First-principles data

| formula | space group | case | theory | remark | result | experiment |
|---|---|---|---|---|---|---|
| CuSnBi | No. 107 | - | rev-vdW-DF2 | - | E_f 0.12 eV atom⁻¹ | - |
| Al2Zr2TeSe | No. 99 | - | hybrid DFT (HSE06) | - | calculated bandgap energy 0.00 eV | - |
| WCo5 | Cmmm | - | PET-OMat-S (machine-learned potential) | - | E_f 0.03 eV atom⁻¹ | - |
| PbZnSeTe | No. 10 | - | PET-OMat-S (machine-learned potential) | - | wavenumber of the lowest-lying optical phonon at the Brillouin zone centre (negative if imaginary) -89.37 cm^-1 | - |
| SnGe3O6 | R3 | - | rev-vdW-DF2 | - | VRH shear modulus G 23.21 GPa; Young's modulus (Voigt–Reuss–Hill average) 58.76 GPa; stiffness matrix element C11 178.2 GPa; stiffness matrix element C12 63.00 GPa; stiffness matrix element C13 12.41 GPa | - |
| Li2TeBr6 | R-3 | - | MACE-MPA-0+D3(BJ) (machine-learned potential) | without LO-TO splitting | maximum zone-center phonon frequency (no LO-TO splitting) 282 cm^-1 | - |
| TaMo15 | No. 221 | biaxially strained by +1.5% in the (001) plane, cell otherwise fixed | hybrid DFT (HSE06) | doubtful | strain energy 14.32 meV atom⁻¹ | - |
| MgZr4N5 | Immm | - | DFT (r2SCAN) | - | density of states within about 0.2 eV of the Fermi energy 0.234 states/eV per atom; VRH shear modulus G 166.5 GPa; Young's modulus (Voigt–Reuss–Hill average) 405.8 GPa; Voigt-Reuss-Hill Poisson ratio ν_VRH 0.218; polycrystalline longitudinal sound velocity 8.447 km s⁻¹; transverse sound velocity v_t of the polycrystalline aggregate 5.071 km s⁻¹ | - |
| SrPtF6 | No. 225 | (001) biaxial strain, ε = +4.5% | DFT (PBEsol) | doubtful | average electron effective mass 1.74 m0 | - |
| Co2Pd2Ni3 | No. 8 | shear strain of +1.5% between the [010] and [100] directions | DFT (PBEsol) | - | net magnetic moment μ 0.90 μ_B/atom | - |
| Hf2VIn | No. 123 | (001) biaxial strain, ε = +1% | DFT (LDA) | - | calculated bandgap energy 0.00 eV | - |
| Th2NiSnN2As2 | No. 115 | - | MACE-MPA-0 (machine-learned potential) | - | E_f -0.97 eV atom⁻¹ | - |
| AuBSe2 | No. 122 | - | hybrid DFT (HSE06) | - | E_f 0.01 eV atom⁻¹ | - |
| GeH3BrClF | No. 62 | - | r²SCAN+D3(BJ) | - | volume per atom 19.7 Å^3/atom | - |
| Fe3Ni | No. 123 | - | WC | doubtful | mean Fermi speed 2.204 10⁵ m/s | - |
| V3Ru2Fe2 | No. 12 | 120° magnetic spiral | DFT (PBEsol) | - | highest spin moment of any atom 1.220 μB; energy referenced to the calculation started from parallel spins 63.51 meV per Fe atom | - |
| FeCo3Si2 | No. 12 | pressure: 7.5 GPa | DFT (PBEsol) | - | volume per atom 10.2 Å^3/atom | - |
| SrNb2Se6 | P-31m | - | hybrid DFT (HSE06) | - | mass density 4.861 g/cm3; average nearest-neighbor distance ⟨d_NN⟩ 2.625 Å; lattice parameter along the a axis 6.655 Å; c 6.654 Å; mean bond length between the Se site and its 2 nearest neighbours 2.560 Å | - |
| CTe2 | P42/mnm | - | r²SCAN0 | - | calculated bandgap energy 2.35 eV | - |
| fct CoPt | - | shear strain of +1.12% between the [100] and [001] directions | DFT (PBEsol) | - | net magnetic moment μ 1.08 μ_B/atom | unstrained CoPt (P4/mmm): net moment = 1.2 μB/atom |
| VCr2GaO6 | No. 146 | - | DFT (PBEsol) | not the ground state | net magnetic moment μ 0.80 μ_B/atom | - |
| Fe4CoPt3B4 | No. 38 | - | PET-OMat-S (machine-learned potential) | - | volume per atom 10.5 Å^3/atom | - |
| Sc6Ru3Pt2 | No. 71 | - | PBEsol+DMFT | - | long-time d-shell moment in the paramagnet (maximum over sites) 0.048 μB; maximum equal-time d-shell moment 1.421 μB; mass enhancement factor 1.026 | - |
| Al4CN2S | No. 121 | - | hybrid DFT (HSE06) | - | E_f -0.97 eV atom⁻¹ | - |